beta-Si3N4, +1% uniaxial strain along [1-100] by GFN1-xTB (tight binding) => mean atomic volume 11.4 Å^3/atom; vs observed: unstrained Si3N4 (P63/m): volume 10.40 Å³/atom (295 K, diffraction)
monoclinic RuNi3N (C2/m) by PET-OMat-S (machine-learned potential) => lowest zone-centre optic mode frequency (negative when imaginary) 75.87 cm-1
monoclinic CdMnO2 (C2/m) by LDA+U => magnetization M 0.00 μ_B/atom
tetragonal La3Ti2N3O4 (I-4m2) by PBEsol => heat of formation -2.60 eV per atom
Au2InSb (P21/m) by MACE-MPA-0 (machine-learned potential) => lowest zone-centre optic mode frequency (negative when imaginary) 22.80 cm-1
Ga4B2N3As3 (Cm) by PET-MAD-S 1.6 (machine-learned potential) => lowest zone-centre optic mode frequency (negative when imaginary) -70.41 cm-1
rhombohedral ordered In0.5Al0.5Sb (R3m) by LDA (remark: doubtful: the gap is so narrow that the bands may be crossed or inverted) => theoretical lowest direct band-gap energy E_dir 0.100 eV
orthorhombic Lu2RhCoC2 (Pmmm), -0.75% biaxial strain in the (100) plane by PBEsol => mean atomic volume 14.2 Å^3/atom
kotoite (Mg3B2O6), +0.75% biaxial strain in the (010) plane by PET-MAD-S 1.6 (machine-learned potential) => mean atomic volume 9.4 Å^3/atom; vs observed: unstrained Mg3B2O6 (Pnnm): volume 9.29 Å³/atom (diffraction)
hexagonal Pd6Si2Ge (P-62c) by PBEsol => heat of formation -0.71 eV per atom
cubic perovskite PbSnO3 by MACE-MPA-0 (machine-learned potential) => arithmetic mean of the Voigt and Reuss shear moduli 76.28 GPa, E_VRH 195.3 GPa, c11 258.2 GPa, c12 93.35 GPa, c44 72.42 GPa
monoclinic HfCo2PdSi4 (Pm) by r2SCAN => DOS within ~0.2 eV of EF 0.392 states/eV per atom